Calculated properties

## Bi2Sb4Se3Te6 in No. 12
PBEsol+D3(BJ) results
computed energy gap: 0.00 eV

## MoS4W in No. 8
LDA results
computed energy gap: 0.74 eV
observed: MoS4W (alloy, P63/mmc): band gap = 1.4 eV (photoluminescence at ambient conditions)

## Cu3Sn, (0001) slab, thickness ≈ 9 Å, Rh substituted for the outermost Sn
PBE results
computed energy gap: 0.00 eV

## fluorite CdF2(111) in No. 225, film thickness 15.9 Å
HSE06@PBE results
computed energy gap: 5.01 eV
observed: bulk CdF2 (Fm-3m): band gap = 8.0 eV (approximate)